Experiment gives GeO2 (P42/mnm) a volume of 9.22 Å³/atom (diffraction). According to PET-OMat-S (machine-learned potential), β-quartz GeO2 has an average volume per atom of 16.8 Å3/atom.